Relaxed structures from a DFT study of interstitial Fe in GeSe2 (I-42d)

They can include metastable forms and reference structures, such as a clean host or a free molecule. Learned potentials proposed many of the starting structures, and made any amorphous part.

A periodic cell (1 Fe, 16 Ge and 32 Se atoms, charge +4), relaxed in DD-RSH-CAM:
49
Lattice="-11.5864 0 0 0 -11.5864 0 -5.7932 -5.7932 9.6418" pbc="T T T"
Ge -11.585 -5.835 0.036
Ge -5.812 -11.516 0.099
Se -1.478 -7.285 1.148
Se -10.199 -10.204 1.208
Se -4.301 -10.117 1.223
Se -7.174 -7.229 1.178
Se -10.194 -4.332 1.197
Se -7.206 -1.49 1.198
Se -4.352 -4.394 1.337
Se -1.488 -1.387 1.328
Ge -11.6 -8.676 2.392
Ge -5.751 -8.665 2.425
Ge -11.629 -2.955 2.473
Ge -5.786 -2.835 2.515
Se -10.096 -7.242 3.516
Se -10.135 -13.063 3.558
Se -13.013 -10.079 3.644
Se -7.205 -10.121 3.586
Se -4.306 -7.23 3.627
Se -7.209 -4.349 3.618
Se -4.296 -13.007 3.685
Se -13.088 -4.352 3.67
Ge -8.697 -8.689 4.745
Ge -8.71 -2.919 4.78
Ge -14.483 -14.474 4.93
Ge -14.46 -8.651 4.857
Se -7.268 -13.088 6.002
Se -4.288 -10.188 5.979
Se -10.141 -10.127 5.958
Se -7.266 -7.284 6.016
Se -10.157 -4.363 5.961
Se -13.01 -13.063 6.099
Se -13.053 -7.207 6.071
Se -4.359 -4.379 6.061
Ge -8.724 -11.596 7.123
Ge -8.679 -5.759 7.136
Ge -14.441 -11.573 7.259
Ge -14.513 -5.813 7.3
Se -7.114 -10.194 8.254
Se -10.276 -7.155 8.293
Se -7.25 -15.947 8.403
Se -13.005 -10.094 8.429
Se -13.048 -15.937 8.477
Se -15.893 -13.012 8.462
Se -10.073 -12.986 8.456
Se -15.943 -7.283 8.478
Fe -8.701 -8.696 9.527
Ge -11.577 -11.559 9.593
Ge -5.822 -5.813 9.602

A periodic cell (1 Fe, 16 Ge and 32 Se atoms, charge +4, net moment 4 μB), relaxed in DD-RSH-CAM with forces of up to 0.13 eV/Å left:
49
Lattice="-11.5864 0 0 0 -11.5864 0 -5.7932 -5.7932 9.6418" pbc="T T T"
Ge -0.021 -5.825 0.024
Ge -5.79 -11.531 0.106
Se -10.156 -10.128 1.213
Se -4.307 -10.092 1.228
Se -7.218 -7.345 1.158
Se -1.47 -7.277 1.188
Se -10.207 -4.325 1.175
Se -7.22 -1.479 1.165
Se -4.436 -4.472 1.358
Se -1.422 -1.324 1.352
Ge -11.566 -8.644 2.427
Ge -5.748 -8.685 2.495
Ge -11.606 -2.941 2.479
Ge -5.841 -2.852 2.489
Se -9.995 -7.205 3.506
Se -10.157 -13.043 3.579
Se -4.35 -13.036 3.629
Se -7.196 -10.134 3.645
Se -4.235 -7.213 3.611
Se -13.106 -4.361 3.603
Se -7.269 -4.349 3.605
Se -12.964 -10.068 3.669
Ge -2.938 -14.488 4.84
Ge -8.655 -8.685 4.813
Ge -8.749 -2.903 4.782
Ge -14.424 -8.673 4.895
Se -10.159 -4.423 5.943
Se -7.314 -13.08 6.008
Se -10.161 -10.077 5.992
Se -4.301 -10.132 5.999
Se -7.207 -7.272 6.041
Se -4.367 -4.486 5.958
Se -13.081 -13.121 6.085
Se -13.018 -7.182 6.065
Ge -8.78 -11.607 7.128
Ge -8.617 -5.743 7.149
Ge -14.494 -11.591 7.216
Ge -14.47 -5.795 7.311
Se -7.161 -10.207 8.244
Se -10.212 -7.131 8.307
Se -12.975 -15.895 8.444
Se -7.187 -15.898 8.374
Se -15.951 -13.014 8.426
Se -10.122 -13.028 8.438
Se -13.056 -10.147 8.424
Se -15.903 -7.236 8.503
Ge -17.354 -17.337 9.616
Ge -11.637 -11.611 9.569
Fe -8.694 -8.713 9.638

A periodic cell (1 Fe, 16 Ge and 32 Se atoms, net moment 4 μB), relaxed in DD-RSH-CAM:
49
Lattice="-11.5864 0 0 0 -11.5864 0 -5.7932 -5.7932 9.6418" pbc="T T T"
Ge -11.281 -5.96 0.111
Fe -2.096 -3.317 1.077
Se -10.286 -10.18 1.191
Se -7.218 -7.252 1.212
Se -1.323 -7.276 1.207
Se -7.231 -1.448 1.162
Se -1.973 -0.846 1.239
Se -4.4 -10.153 1.251
Se -4.489 -4.433 1.331
Se -9.73 -4.848 1.451
Ge -11.173 -2.963 1.893
Ge -5.818 -8.703 2.436
Ge -11.597 -8.749 2.501
Ge -5.838 -2.818 2.452
Se -13.009 -4.318 3.367
Se -10.083 -13.071 3.455
Se -4.295 -13.082 3.626
Se -7.275 -10.131 3.618
Se -4.369 -7.286 3.645
Se -7.209 -4.255 3.698
Se -13.05 -10.112 3.753
Se -10.184 -7.346 3.765
Ge -14.407 -3.009 4.729
Ge -8.714 -14.384 4.801
Ge -8.672 -8.729 4.896
Ge -2.942 -8.69 4.893
Se -12.989 -13.11 5.908
Se -10.156 -4.295 5.908
Se -7.23 -12.989 6.046
Se -4.321 -10.233 6.032
Se -4.318 -4.354 5.992
Se -7.288 -7.222 6.05
Se -10.047 -10.14 6.206
Se -13.162 -7.269 6.179
Ge -14.434 -11.714 7.141
Ge -8.739 -5.706 7.157
Ge -8.599 -11.588 7.34
Ge -14.61 -5.808 7.331
Se -7.214 -15.826 8.171
Se -15.885 -13.168 8.299
Se -12.969 -10.264 8.313
Se -10.278 -7.123 8.264
Se -13.159 -15.937 8.506
Se -9.969 -13.052 8.576
Se -6.985 -10.228 8.56
Se -16.099 -7.198 8.566
Ge -11.622 -17.33 9.623
Ge -6.066 -17.298 9.626
Ge -11.593 -11.68 9.58

A periodic cell (1 Fe, 16 Ge and 32 Se atoms, charge -2, net moment 2 μB), relaxed in DD-RSH-CAM:
49
Lattice="-11.5864 0 0 0 -11.5864 0 -5.7932 -5.7932 9.6418" pbc="T T T"
Ge -11.312 -6.003 0.13
Ge -5.949 -5.881 0.623
Se -4.231 -3.709 0.785
Se -7.569 -7.816 1.039
Se -10.219 -10.131 1.136
Se -1.93 -0.846 1.073
Fe -1.901 -3.258 1.209
Se -7.2 -1.335 1.179
Se -4.469 -10.192 1.283
Se -1.334 -7.315 1.262
Se -9.745 -4.894 1.478
Ge -11.224 -3.11 2.021
Ge -5.59 -2.648 2.309
Ge -6.042 -8.831 2.422
Ge -11.59 -8.808 2.505
Se -10.056 -13.1 3.342
Se -4.488 -7.361 3.529
Se -13.011 -4.349 3.505
Se -7.032 -4.171 3.457
Se -13.108 -10.187 3.672
Se -4.29 -12.96 3.797
Se -10.202 -7.447 3.837
Se -7.233 -10.267 3.883
Ge -8.561 -14.355 4.661
Ge -3.018 -8.739 4.789
Ge -14.4 -2.946 4.782
Ge -8.692 -8.815 5.008
Se -10.028 -4.254 5.73
Se -12.988 -13.111 6.029
Se -13.186 -7.303 5.997
Se -7.284 -7.218 6.037
Se -4.323 -4.364 5.952
Se -7.288 -12.945 6.069
Se -4.318 -10.249 6.059
Se -10.094 -10.133 6.367
Ge -8.687 -5.625 7.091
Ge -14.589 -5.863 7.209
Ge -14.385 -11.637 7.256
Ge -8.738 -11.68 7.527
Se -7.156 -15.771 8.131
Se -10.299 -6.994 8.11
Se -13.188 -15.947 8.346
Se -15.897 -13.157 8.29
Se -12.948 -10.338 8.498
Se -16.074 -7.196 8.499
Se -7.007 -10.29 8.629
Se -10.081 -13.004 8.833
Ge -11.646 -17.279 9.543
Ge -5.995 -17.265 9.572

A periodic cell (1 Fe, 16 Ge and 32 Se atoms, charge -2, net moment 4 μB), relaxed in DD-RSH-CAM:
49
Lattice="-11.5864 0 0 0 -11.5864 0 -5.7932 -5.7932 9.6418" pbc="T T T"
Ge -11.305 -6.006 0.159
Ge -5.968 -5.92 0.64
Se -4.344 -3.711 0.715
Se -10.233 -10.132 1.144
Se -7.598 -7.861 1.053
Fe -1.98 -3.247 1.145
Se -1.945 -0.791 1.102
Se -7.217 -1.295 1.194
Se -4.48 -10.192 1.292
Se -1.339 -7.321 1.275
Se -9.729 -4.927 1.519
Ge -11.092 -2.989 1.912
Ge -5.631 -2.656 2.299
Ge -6.056 -8.847 2.439
Ge -11.597 -8.808 2.524
Se -9.957 -13.058 3.382
Se -12.965 -4.278 3.439
Se -4.5 -7.363 3.534
Se -7.037 -4.191 3.46
Se -13.111 -10.189 3.691
Se -4.297 -12.97 3.764
Se -7.23 -10.291 3.903
Se -10.206 -7.453 3.863
Ge -8.524 -14.358 4.688
Ge -14.386 -2.941 4.749
Ge -3.03 -8.741 4.795
Ge -8.694 -8.836 5.014
Se -10.021 -4.244 5.733
Se -4.308 -4.36 5.924
Se -12.99 -13.106 6.009
Se -13.2 -7.301 6.002
Se -7.3 -7.23 6.044
Se -7.259 -12.951 6.11
Se -4.319 -10.261 6.066
Se -10.087 -10.148 6.391
Ge -8.688 -5.62 7.091
Ge -14.595 -5.855 7.212
Ge -14.39 -11.655 7.261
Ge -8.734 -11.703 7.54
Se -7.135 -15.769 8.105
Se -10.301 -6.992 8.099
Se -13.19 -15.94 8.341
Se -15.906 -13.163 8.306
Se -12.934 -10.373 8.5
Se -16.077 -7.199 8.51
Se -6.988 -10.296 8.606
Se -10.073 -13.025 8.845
Ge -11.646 -17.275 9.537
Ge -6.004 -17.257 9.568

A periodic cell (1 Fe, 16 Ge and 32 Se atoms, charge -1, net moment 5 μB), relaxed in DD-RSH-CAM:
49
Lattice="-11.5864 0 0 0 -11.5864 0 -5.7932 -5.7932 9.6418" pbc="T T T"
Ge -0.012 -0.212 0.021
Ge -11.477 -5.787 0.131
Se -10.101 -10.13 0.823
Se -7.092 -1.565 0.887
Se -4.435 -4.351 1.073
Se -4.341 -10.193 1.216
Se -1.274 -7.354 1.218
Se -7.22 -7.263 1.169
Se -1.365 -1.548 1.322
Se -10.203 -4.373 1.426
Fe -8.514 -11.493 2.207
Ge -5.717 -8.635 2.359
Ge -5.776 -2.939 2.391
Ge -11.425 -8.744 2.573
Ge -11.696 -3.064 2.949
Se -13.603 -4.686 3.399
Se -4.39 -13.112 3.619
Se -13.194 -10.199 3.567
Se -4.285 -7.219 3.554
Se -7.307 -4.229 3.595
Se -7.112 -10.03 3.746
Se -9.951 -7.078 3.702
Se -9.848 -12.655 3.847
Ge -2.93 -8.749 4.782
Ge -3.026 -3.131 4.76
Ge -8.513 -14.236 4.895
Ge -8.651 -8.548 4.924
Se -13.107 -13.196 5.822
Se -4.371 -10.171 6.012
Se -13.101 -7.303 6.011
Se -9.986 -4.192 5.967
Se -7.119 -7.185 6.069
Se -9.994 -10.01 6.193
Se -4.446 -4.352 6.203
Se -7.072 -13.018 6.3
Ge -14.493 -11.705 7.063
Ge -14.541 -5.873 7.209
Ge -8.589 -5.691 7.163
Ge -8.577 -11.531 7.347
Se -13.048 -10.264 8.245
Se -13.038 -15.972 8.327
Se -10.093 -7.157 8.253
Se -15.88 -13.005 8.417
Se -10.111 -13.009 8.397
Se -15.888 -7.371 8.432
Se -7.164 -16.007 8.52
Se -7.198 -10.149 8.636
Ge -11.63 -11.619 9.533
Ge -11.486 -5.722 9.463

A periodic cell (16 Ge and 32 Se atoms), relaxed in HSE06:
48
Lattice="-11.5864 0 0 0 -11.5864 0 -5.7932 -5.7932 9.6418" pbc="T T T"
Ge -11.603 -5.819 0.045
Ge -5.821 -5.833 0.044
Ge -5.817 -0.019 0.011
Ge -0.017 -0.004 0.006
Se -10.179 -10.161 1.228
Se -4.407 -10.169 1.241
Se -10.168 -4.371 1.235
Se -4.398 -4.382 1.248
Se -7.238 -1.479 1.203
Se -1.431 -1.466 1.205
Se -7.245 -7.273 1.252
Se -1.442 -7.263 1.255
Ge -11.606 -8.722 2.443
Ge -11.59 -2.902 2.418
Ge -5.813 -2.906 2.428
Ge -5.822 -8.72 2.457
Se -10.15 -13.062 3.632
Se -4.356 -13.07 3.62
Se -13.051 -10.146 3.649
Se -10.152 -7.304 3.648
Se -13.045 -4.315 3.625
Se -7.263 -10.151 3.665
Se -4.363 -7.297 3.653
Se -7.258 -4.321 3.653
Ge -8.717 -14.492 4.847
Ge -2.914 -2.904 4.832
Ge -8.716 -8.727 4.866
Ge -2.916 -8.724 4.854
Se -13.081 -7.264 6.045
Se -10.132 -4.375 6.037
Se -4.34 -4.365 6.017
Se -13.083 -13.053 6.053
Se -7.288 -13.062 6.07
Se -10.137 -10.17 6.082
Se -4.338 -10.165 6.07
Se -7.293 -7.275 6.064
Ge -14.499 -5.798 7.234
Ge -14.502 -11.613 7.27
Ge -8.715 -11.621 7.279
Ge -8.711 -5.809 7.259
Se -13.046 -15.97 8.442
Se -7.26 -15.96 8.448
Se -15.944 -7.218 8.444
Se -15.947 -13.03 8.48
Se -10.148 -13.046 8.498
Se -13.042 -10.195 8.472
Se -7.257 -10.194 8.475
Se -10.151 -7.24 8.465

A periodic cell (1 Fe, 16 Ge and 32 Se atoms, charge +1, net moment 3 μB), relaxed in HSE06 with forces of up to 0.12 eV/Å left:
49
Lattice="-11.5864 0 0 0 -11.5864 0 -5.7932 -5.7932 9.6418" pbc="T T T"
Ge -5.785 -11.597 0.029
Ge -11.593 -5.776 0.021
Se -10.2 -10.163 1.209
Se -4.34 -10.154 1.203
Se -7.168 -7.227 1.183
Se -1.449 -7.235 1.181
Se -10.192 -4.297 1.197
Se -7.185 -1.499 1.198
Se -4.327 -4.414 1.337
Se -1.465 -1.389 1.331
Ge -11.595 -8.668 2.393
Ge -5.773 -8.698 2.399
Ge -11.598 -2.912 2.481
Ge -5.783 -2.886 2.482
Se -10.135 -13.05 3.617
Se -13.016 -10.085 3.628
Se -7.239 -10.124 3.575
Se -4.344 -7.273 3.621
Se -10.123 -7.245 3.562
Se -7.248 -4.338 3.619
Se -4.337 -13.045 3.673
Se -13.042 -4.339 3.669
Ge -14.485 -8.686 4.83
Ge -8.684 -8.683 4.754
Ge -8.688 -2.9 4.805
Ge -14.485 -14.488 4.873
Se -7.258 -13.038 5.992
Se -4.301 -10.159 6.022
Se -10.121 -10.125 5.959
Se -7.245 -7.251 5.969
Se -13.075 -7.244 6.047
Se -10.119 -4.333 6.013
Se -13.048 -13.058 6.075
Se -4.331 -4.342 6.069
Ge -8.706 -11.585 7.149
Ge -14.464 -11.581 7.249
Ge -8.668 -5.794 7.152
Ge -14.496 -5.801 7.257
Se -7.174 -10.132 8.288
Se -10.201 -7.241 8.296
Se -13.01 -15.98 8.447
Se -7.283 -15.967 8.433
Se -15.946 -12.98 8.447
Se -10.091 -12.997 8.426
Se -13.012 -10.136 8.438
Se -15.95 -7.231 8.46
Ge -11.559 -11.58 9.601
Fe -8.69 -8.693 9.627
Ge -5.824 -5.793 9.627

A periodic cell (1 Fe, 16 Ge and 32 Se atoms, charge -1, net moment 3 μB), relaxed in HSE06:
49
Lattice="-11.5864 0 0 0 -11.5864 0 -5.7932 -5.7932 9.6418" pbc="T T T"
Ge -11.431 -5.716 0.108
Ge -11.621 -0.186 0.087
Se -7.227 -1.482 0.947
Se -10.092 -10.147 1.047
Se -1.272 -7.319 1.144
Se -4.462 -4.308 1.065
Se -4.362 -10.186 1.194
Se -7.229 -7.248 1.194
Se -1.386 -1.554 1.352
Se -10.181 -4.369 1.487
Fe -8.466 -11.455 2.323
Ge -5.835 -2.875 2.347
Ge -11.475 -8.73 2.418
Ge -5.725 -8.644 2.369
Ge -11.705 -3.044 2.989
Se -13.618 -4.706 3.4
Se -4.206 -7.219 3.482
Se -4.403 -13.106 3.602
Se -12.952 -10.133 3.603
Se -10.038 -7.291 3.62
Se -7.273 -4.207 3.62
Se -7.067 -10.097 3.739
Se -9.863 -12.693 3.781
Ge -3.06 -3.143 4.73
Ge -14.431 -8.689 4.761
Ge -8.557 -14.246 4.892
Ge -8.633 -8.682 4.9
Se -13.09 -13.211 5.755
Se -4.281 -10.193 5.89
Se -7.173 -7.173 5.973
Se -10.008 -4.237 5.965
Se -13.076 -7.265 6.065
Se -10.004 -10.063 6.215
Se -4.474 -4.332 6.209
Se -7.083 -13.051 6.305
Ge -14.447 -11.72 7.035
Ge -14.559 -5.832 7.227
Ge -8.614 -5.72 7.174
Ge -8.564 -11.559 7.36
Se -13.037 -10.26 8.23
Se -13.05 -15.952 8.335
Se -10.115 -7.174 8.274
Se -15.873 -12.981 8.401
Se -10.098 -13.012 8.444
Se -7.173 -16.017 8.526
Se -15.898 -7.313 8.479
Se -7.202 -10.126 8.627
Ge -11.541 -5.749 9.496
Ge -11.635 -11.611 9.553

A periodic cell (1 Fe, 16 Ge and 32 Se atoms, charge +1, net moment 3 μB), relaxed in DD-RSH-CAM:
49
Lattice="-11.5864 0 0 0 -11.5864 0 -5.7932 -5.7932 9.6418" pbc="T T T"
Ge -5.829 -11.574 0.045
Ge -11.541 -5.815 0.028
Ge -11.526 -11.497 0.138
Se -10.01 -9.854 1.101
Se -4.361 -10.18 1.231
Se -7.221 -7.289 1.184
Se -1.409 -7.187 1.237
Se -10.215 -4.266 1.173
Se -7.21 -1.519 1.174
Se -4.375 -4.452 1.348
Se -1.634 -1.515 1.405
Ge -5.792 -8.714 2.423
Ge -11.493 -8.616 2.4
Ge -11.706 -2.975 2.473
Ge -5.803 -2.874 2.484
Se -10.204 -13.075 3.54
Se -12.952 -10.084 3.544
Se -4.323 -7.289 3.584
Se -7.279 -4.347 3.565
Se -4.386 -13.069 3.727
Se -7.232 -10.11 3.662
Se -10.133 -7.193 3.706
Se -13.047 -4.407 3.762
Ge -8.739 -2.903 4.734
Ge -14.425 -8.697 4.765
Ge -8.677 -8.656 4.829
Ge -14.5 -14.516 4.897
Se -7.302 -13.04 5.908
Se -13.049 -13.045 6.037
Se -10.136 -10.097 6.04
Se -4.263 -10.136 5.97
Se -13.045 -7.24 5.981
Se -10.105 -4.351 5.987
Se -7.228 -7.278 6.097
Se -4.342 -4.347 6.102
Ge -8.752 -11.656 7.12
Ge -14.456 -11.566 7.211
Ge -14.5 -5.847 7.236
Ge -8.59 -5.694 7.19
Se -7.127 -10.255 8.2
Se -10.242 -7.13 8.23
Se -13.011 -15.992 8.399
Se -15.92 -12.986 8.401
Se -7.234 -15.893 8.461
Se -10.083 -13.045 8.467
Se -13.011 -10.159 8.454
Se -15.917 -7.195 8.497
Fe -8.71 -8.738 9.513
Ge -11.602 -11.645 9.61

A periodic cell (1 Fe, 16 Ge and 32 Se atoms, charge -1, net moment 3 μB), relaxed in DD-RSH-CAM:
49
Lattice="-11.5864 0 0 0 -11.5864 0 -5.7932 -5.7932 9.6418" pbc="T T T"
Ge -11.57 -0.218 0.049
Ge -11.475 -5.738 0.126
Se -10.011 -10.169 0.806
Se -7.125 -1.566 0.874
Se -4.436 -4.352 1.054
Se -4.354 -10.198 1.225
Se -7.232 -7.265 1.177
Se -1.325 -7.264 1.195
Se -10.196 -4.348 1.443
Se -1.355 -1.523 1.36
Fe -8.511 -11.51 2.229
Ge -5.729 -8.637 2.366
Ge -5.788 -2.938 2.359
Ge -11.476 -8.727 2.462
Ge -11.705 -3.063 2.97
Se -13.615 -4.687 3.39
Se -4.277 -7.221 3.543
Se -4.41 -13.121 3.603
Se -13.114 -10.146 3.618
Se -7.292 -4.231 3.586
Se -10.046 -7.164 3.71
Se -7.11 -10.04 3.759
Se -9.844 -12.682 3.858
Ge -2.92 -8.726 4.8
Ge -3.042 -3.134 4.75
Ge -8.501 -14.253 4.903
Ge -8.673 -8.585 4.921
Se -13.112 -13.19 5.787
Se -4.367 -10.175 6.002
Se -13.098 -7.277 6.021
Se -7.147 -7.186 6.039
Se -9.975 -4.21 5.976
Se -10.009 -10.038 6.199
Se -4.448 -4.334 6.224
Se -7.062 -13.034 6.311
Ge -14.497 -11.715 7.054
Ge -14.541 -5.859 7.223
Ge -8.579 -5.696 7.188
Ge -8.563 -11.534 7.347
Se -13.041 -10.275 8.226
Se -12.997 -15.967 8.298
Se -10.067 -7.17 8.284
Se -15.881 -12.989 8.439
Se -10.096 -13.004 8.412
Se -15.898 -7.37 8.414
Se -7.139 -16.016 8.542
Se -7.199 -10.116 8.615
Ge -11.639 -11.63 9.533
Ge -11.49 -5.738 9.469

A periodic cell (1 Fe, 16 Ge and 32 Se atoms, charge +1, net moment 3 μB), relaxed in DD-RSH-CAM:
49
Lattice="-11.5864 0 0 0 -11.5864 0 -5.7932 -5.7932 9.6418" pbc="T T T"
Ge -5.849 -11.572 0.05
Fe -2.944 -2.885 0.097
Se -10.207 -10.166 1.231
Se -4.366 -10.157 1.194
Se -7.195 -7.25 1.239
Se -1.413 -7.26 1.155
Se -10.094 -4.329 1.194
Se -7.246 -1.508 1.178
Se -4.444 -4.466 1.444
Se -1.349 -1.355 1.405
Ge -11.647 -8.68 2.403
Ge -5.782 -8.715 2.435
Ge -11.485 -2.986 2.46
Ge -5.847 -2.838 2.523
Se -10.143 -7.251 3.53
Se -4.295 -13.04 3.611
Se -7.252 -10.128 3.612
Se -13.055 -4.357 3.563
Se -10.137 -13.046 3.656
Se -13.034 -10.131 3.657
Se -4.353 -7.323 3.673
Se -7.24 -4.279 3.729
Ge -8.728 -8.673 4.745
Ge -14.441 -2.911 4.825
Ge -8.699 -14.427 4.896
Ge -14.497 -8.75 4.87
Se -12.977 -13.044 5.946
Se -10.206 -10.117 5.883
Se -7.287 -7.197 5.92
Se -13.085 -7.272 6.049
Se -4.313 -4.352 5.993
Se -7.291 -12.972 6.103
Se -4.288 -10.227 6.093
Se -10.146 -4.301 6.059
Ge -14.407 -11.682 7.245
Ge -8.776 -11.467 7.167
Ge -14.508 -5.808 7.218
Ge -8.677 -5.768 7.152
Se -7.309 -9.957 8.218
Se -10.255 -7.192 8.294
Se -13.057 -15.976 8.44
Se -12.979 -10.176 8.407
Se -15.967 -7.234 8.418
Se -7.308 -15.959 8.46
Se -15.659 -13.164 8.527
Se -10.059 -12.957 8.469
Ge -17.286 -11.641 9.523
Ge -11.606 -11.627 9.618
Ge -5.789 -5.765 9.592
